Sm4GaSbS9 (Aea2): calculated and measured properties

### Volume
| source | value | notes |
|---|---|---|
| measured | 22.52 Å³/atom | 293 K, diffraction |
| B3LYP | 24.36 Å³/atom | calculated |
| PBE0 | 22.94 Å³/atom | calculated |
| DFT-HSE06 | 22.95 Å³/atom | calculated |
| MS2 | 22.63 Å³/atom | calculated |
| revPBE+D3 | 21.87 Å³/atom | calculated |
| r2SCAN+rVV10 | 22.64 Å³/atom | calculated |
| DFT (LDA) | 21.44 Å³/atom | calculated |
| rVV10 | 23.49 Å³/atom | calculated |
| vdW-DF3-opt2 | 22.47 Å³/atom | calculated |
| OFR2 | 22.37 Å³/atom | calculated |
| DFT-PBE | 23.3 Å³/atom | calculated |
| DFT-r2SCAN | 23.04 Å³/atom | calculated |
| RPBE | 24.26 Å³/atom | calculated |
| DFT-PBEsol | 22.07 Å³/atom | calculated |